DFT results

Ti5TaSb2 (P-4m2), ε_[001] = +2%, uniaxial; PBEsol; atomic volume 17.4 Å3/atom
Ba3FeSb2O6 (P-3m1); CHGNet 0.3.0 (machine-learned potential); atomic volume 19.0 Å3/atom
Ga2TeS (P4/mmm), at 4 GPa; r²SCAN; atomic volume 20.6 Å3/atom
SrMg5 (P6/mmm); HSE06; atomic volume 28.1 Å3/atom
ordered Cd0.6Zn0.4Se (Imm2); SG4; atomic volume 25.7 Å3/atom
Ru2NiAgAl2 (P4mm), at 5 GPa; PBEsol; atomic volume 13.0 Å3/atom
Sr2Au4AgSn3 (P-4m2); PBEsol; atomic volume 24.0 Å3/atom
ordered Sr0.5Ca0.5PdAl2Si (C2), (100)-plane biaxial strain: +2.4%; HSE06; atomic volume 19.6 Å3/atom
ordered Y2Hf1.5Zr1.5O9 (Cm); MACE-MPA-0 (machine-learned potential); atomic volume 14.5 Å3/atom
HfSi3C4 (Amm2), Amm2 configuration; HSE06; atomic volume 11.6 Å3/atom
CoPt2Ni3Si6 (P4mm), ε_[110] = +1%, uniaxial; MACE-MPA-0 (machine-learned potential); atomic volume 12.7 Å3/atom
Mg2Ge5ZnO8 (P4mm), at 0.5 GPa; rev-vdW-DF2; atomic volume 14.0 Å3/atom
LuCu6Se8 (Fm-3m); PBEsol; atomic volume 25.4 Å3/atom
Rb4TeSSe4 (Cm), +1.6% biaxial strain in the (100) plane; PBEsol; atomic volume 33.7 Å3/atom
AgZn5 (Cmmm); r²SCAN; atomic volume 14.6 Å3/atom
Ti4MoPt3 (P4/mmm); EAM (force field) (remark: doubtful: it relaxed to a cell whose proportions differ from the given one's by over 8%); atomic volume 16.5 Å3/atom
Cu2HgSnS2Te2 (C2); PET-OMat-S (machine-learned potential); atomic volume 26.2 Å3/atom
BaSnO3 (R-3), pressure: 10 GPa; PBEsol; atomic volume 14.7 Å3/atom [expt.: BaSnO3 (Pm-3m) at ambient pressure: volume = 13.87 Å³/atom (diffraction)]
Ba2IrO4 (I4/mmm); HSE06; atomic volume 15.1 Å3/atom
Ga7N3As3Sb (Imm2), ε_[100] = -1%, uniaxial; r²SCAN; atomic volume 17.9 Å3/atom
In5MnPt6 (Immm); HSE12; atomic volume 17.3 Å3/atom
In6AlSb7 (R3m), ε_[1-100] = -0.75%, uniaxial; PBEsol; atomic volume 33.8 Å3/atom
Nb2Pt (P4/nmm); PBEsol; atomic volume 16.8 Å3/atom
rutile SnO2 (P42/mnm), +0.8% uniaxial strain along [110]; PET-MAD-S 1.6 (machine-learned potential); atomic volume 12.2 Å3/atom [expt.: unstrained SnO2 (P42/mnm): volume = 11.97 Å³/atom (diffraction)]